Q: What does DFT (PBEsol) give for TiPtNi2Si4 in Pm, No. 6 (under biaxial strain of -0.8% in the (001) plane)?
A: The density of states within about 0.2 eV of the Fermi level is 0.337 states/eV per atom.

Q: What does optB88-vdW give for Zn4SbAs in P4mm, No. 99?
A: The density of states within about 0.2 eV of the Fermi level is 0.331 states/eV per atom.

Task: estimate the DFT (PBE) result for ZrTaSiGe in Pmn21, No. 31 (in the unit cell of TiTaSiGe).
Answer: density of states within about 0.2 eV of the Fermi level 0.487 states/eV per atom

Task: estimate the DFT (PBE) result for Ba2FeTaO6 in P4/mmm (-3% biaxial strain in the (001) plane) (remark: not the ground state).
Answer: density of states within about 0.2 eV of the Fermi level 0.212 states/eV per atom, spin polarisation near the Fermi level -51.08 %, largest spin moment on one atom 3.237 μB, energy relative to the unstrained cell 24.12 meV/atom and mean in-plane stress, positive in tension -9.396 GPa

Task: estimate the DFT (PBEsol) result for Ta3Mo in P4/mmm, No. 123 ((001) in-plane biaxial strain of -2.25%, no out-of-plane cell relaxation).
Answer: density of states within about 0.2 eV of the Fermi level 1.034 states/eV per atom

Task: estimate the DFT (PBE) result for Sb in P63/mmc, No. 194 (remark: doubtful).
Answer: density of states within about 0.2 eV of the Fermi level 0.464 states/eV per atom

Q: What does r2SCAN meta-GGA give for TiW in P4/mmm, No. 123?
A: The density of states within about 0.2 eV of the Fermi level is 0.812 states/eV per atom, the mean Fermi velocity is 5.333 10⁵ m/s, the spin polarisation near the Fermi level is 1.11 % and the largest spin moment on one atom is 0.697 μB.

Task: estimate the DFT (PBEsol) result for PtGeSeTe in P4/mmm, No. 123.
Answer: density of states within about 0.2 eV of the Fermi level 0.370 states/eV per atom, mean Fermi velocity 10.00 10⁵ m/s, shear modulus (Hill average) 43.55 GPa, Young's modulus (Hill average) 113.5 GPa, elastic constant C11 159.2 GPa and elastic constant C12 114.8 GPa

Q: What does r2SCAN meta-GGA give for tetragonal WB (under biaxial strain of -0.8% in the (001) plane)?
A: The density of states within about 0.2 eV of the Fermi level is 0.282 states/eV per atom, the energy relative to the unstrained cell is 2.740 meV/atom and the mean in-plane stress, positive in tension is -5.101 GPa.

Task: estimate the vdW-DF-cx result for FeTaP2I2 in P-6m2, No. 187.
Answer: density of states within about 0.2 eV of the Fermi level 0.620 states/eV per atom, spin polarisation near the Fermi level -30.88 % and largest spin moment on one atom 1.218 μB

Q: What does r2SCAN meta-GGA give for RuCoNiGe6 in P3m1, No. 156 (+5.4% shear deformation between [1-100] and [0001])?
A: The density of states within about 0.2 eV of the Fermi level is 0.406 states/eV per atom.

Q: What does DFT (PBE) give for HgAlO2 in R-3m, No. 166?
A: The density of states within about 0.2 eV of the Fermi level is 0.430 states/eV per atom and the mean Fermi velocity is 3.417 10⁵ m/s.

Task: estimate the DFT (PBE) result for CoH in Fm-3m.
Answer: density of states within about 0.2 eV of the Fermi level 0.600 states/eV per atom, mean Fermi velocity 3.545 10⁵ m/s, spin polarisation near the Fermi level -58.80 % and largest spin moment on one atom 1.302 μB
In experiments on it, the ordered moment is 1.3 μB (powder, for Co).

Q: What does rSCAN give for TiMoCu2 in P4mm, No. 99?
A: The density of states within about 0.2 eV of the Fermi level is 1.032 states/eV per atom and the mean Fermi velocity is 2.114 10⁵ m/s.

Task: estimate the DFT (PBEsol) result for NbSi4C3Ge2 in P3m1, No. 156 (under 12 GPa).
Answer: density of states within about 0.2 eV of the Fermi level 0.351 states/eV per atom

Q: What does r2SCAN meta-GGA give for Ti2Au3In3 in Amm2, No. 38?
A: The density of states within about 0.2 eV of the Fermi level is 0.591 states/eV per atom.

Task: estimate the DFT (PBEsol) result for PdAs2O6 in P-31m, No. 162.
Answer: density of states within about 0.2 eV of the Fermi level 0.437 states/eV per atom

Q: What does DFT (PBE) give for tetrataenite (NiFe) (under biaxial strain of +0.5% in the (001) plane)?
A: The density of states within about 0.2 eV of the Fermi level is 0.640 states/eV per atom, the mean Fermi velocity is 4.675 10⁵ m/s, the spin polarisation near the Fermi level is -47.32 %, the largest spin moment on one atom is 2.645 μB, the energy relative to the unstrained cell is 0.436 meV/atom and the mean in-plane stress, positive in tension is 1.237 GPa.
As measured, unstrained Fe0.5Ni0.5 (alloy, Fm-3m) has an ordered moment of 2.6 μB (for Fe, neutron diffraction and magnetometry).

Task: estimate the r2SCAN meta-GGA result for HfC in P63/mmc, No. 194.
Answer: density of states within about 0.2 eV of the Fermi level 0.074 states/eV per atom

Task: estimate the DFT (PBEsol) result for Mn2Ni4InGa in R-3m, No. 166 (uniaxially strained by -1.2% along [1-100]).
Answer: density of states within about 0.2 eV of the Fermi level 0.657 states/eV per atom, spin polarisation near the Fermi level -28.30 %, largest spin moment on one atom 3.354 μB, energy relative to the unstrained cell 0.624 meV/atom and uniaxial stress, positive in tension -1.397 GPa

Task: estimate the DFT (PBEsol) result for KVSe2 in C2/c.
Answer: density of states within about 0.2 eV of the Fermi level 0.650 states/eV per atom

Q: What does DFT-LDA give for Ti3SeS2 in Cm (+0.8% uniaxial strain along [100]) (remark: doubtful)?
A: The density of states within about 0.2 eV of the Fermi level is 0.201 states/eV per atom.

Q: What does r2SCAN meta-GGA give for Co3Cu3Cd2N2 in P-4m2 (+1.6% biaxial strain in the (001) plane)?
A: The density of states within about 0.2 eV of the Fermi level is 0.387 states/eV per atom, the spin polarisation near the Fermi level is -51.74 % and the largest spin moment on one atom is 1.225 μB.

Q: What does DFT (PBE) give for CoAgSn2 in Pmn21, No. 31?
A: The density of states within about 0.2 eV of the Fermi level is 0.573 states/eV per atom.